## Si2CSn in Fmm2, +1% uniaxial strain parallel to [001]
PBE results
calculated band gap: 0.00 eV

## LiI in Cmcm
PBEsol results
calculated band gap: 3.95 eV
measured: LiI (Fm-3m): band gap 5.9 eV

## Sr2ZnN2 in I4/mmm
HSE06@PBE results
calculated band gap: 1.69 eV

## rutile SnO2, (001)-plane biaxial strain: -0.75%
LDA (VWN) results
calculated band gap: 0.87 eV
measured: unstrained SnO2 (tetragonal, P42/mnm): band gap 3.6 eV

## sphalerite (ZnS)
PBEsol results
calculated band gap: 2.09 eV
measured: band gap 3.8 eV (sphalerite, p-type)

## KLaS2 in R-3m
LDA results
calculated band gap: 2.40 eV
measured: KLaS2 (R-3m): optical gap 3.82 eV (at room temperature, from the photoluminescence excitation spectrum, on a lightly Eu-doped single crystal)

## w-BN, at a pressure of 5 GPa
WC results
calculated band gap: 5.11 eV
measured: BN (phase not stated) at ambient pressure: band gap 6.4 eV (300 K, indirect)

## LuBi2O4I in P4/mmm
HSE06@PBE results
calculated band gap: 2.38 eV

## B2 ZrRu in Pm-3m, +1.5% biaxial strain in the (001) plane
PBEsol results
calculated band gap: 0.00 eV

## L12 Pt3Lu in Pm-3m
r2SCAN results
calculated band gap: 0.00 eV

## rock salt CaS, (111)-plane biaxial strain: +0.8%
GW (G0W0@PBE) results
calculated band gap: 4.07 eV
measured: unstrained CaS (Fm-3m): band gap 4.41 eV

## CaCN2 in R-3m, +4.5% strain along [0001], no Poisson relaxation
revPBE results
calculated band gap: 3.68 eV

## AlSb
GW (G0W0@PBE) results
calculated band gap: 1.70 eV
measured: band gap 1.6 eV (sphalerite, 298 K)

## B2 AuZn in Pm-3m, -0.5% uniaxial strain parallel to [111]
PBE+D3 results
calculated band gap: 0.00 eV
measured: unstrained AuZn (CsCl type, Pm-3m): band gap 0 eV (a metal, no gap)

## Pt2In3 in P-3m1
r2SCAN results
calculated band gap: 0.00 eV

## Mg2Ge in I4/mcm
PBE results
calculated band gap: 0.00 eV
measured: Mg2Ge (Fm-3m): band gap 0.55 eV (polycrystal, thermal gap, extrapolated to 0 K)

## antifluorite Li2Se in Fm-3m, at a pressure of 6 GPa
PBE results
calculated band gap: 2.81 eV

## NbFeSb in F-43m, at 3 GPa
GW (G0W0@PBE) results
calculated band gap: 0.35 eV
measured: NbFeSb (F-43m) at ambient pressure: band gap 0.41 eV (room-temperature FTIR reflectance)

## antifluorite Li2Te in Fm-3m, at a pressure of 3 GPa
HSE06@PBE results
calculated band gap: 2.99 eV

## Ga2AlN3 in P3m1, (0001) biaxial strain, ε∥ = +2%, ε⊥ = 0
B3LYP results
calculated band gap: 3.83 eV
measured: Ga2AlN3 (alloy, P63mc): band gap 4.09 eV (film, photoluminescence peak)

## NiAs-type SnCu in P63/mmc
PW91 results
calculated band gap: 0.00 eV

## Ge3Si in P-4m2
r2SCAN results
calculated band gap: 0.55 eV

## NaCl-type NaBr
HSE06@PBE results
calculated band gap: 5.31 eV
measured: band gap 7.7 eV (single crystal)

## rhombohedral LaAlO3 in R-3c
SCAN results
calculated band gap: 4.47 eV
measured: band gap 5.6 eV (single crystal, optical measurement)

## InGaNAs in R3m
LAK results
calculated band gap: 0.00 eV

## Li2O in Fm-3m
HSE06 results
calculated band gap: 6.67 eV
measured: band gap 8.0 eV

## AlN in F-43m
PBE0@PBE results
calculated band gap: 5.22 eV
measured: band gap 5.4 eV (zincblende, 298 K)

## fluorite-type PtSn2 in Fm-3m
PBEsol+SOC results
calculated band gap: 0.00 eV

## GaBP2 in P-4m2
LDA results
remark: doubtful: the gap is so narrow that the bands may be crossed or inverted
calculated band gap: 0.12 eV

## GaAs
PBE0@PBE results
calculated band gap: 1.92 eV
measured: band gap 1.43 eV (zincblende)

## Al3P2As in I-4m2
HSE06@PBE results
calculated band gap: 2.17 eV

## LaCu2 in P6/mmm, +1.6% uniaxial strain parallel to [0001]
LDA results
calculated band gap: 0.00 eV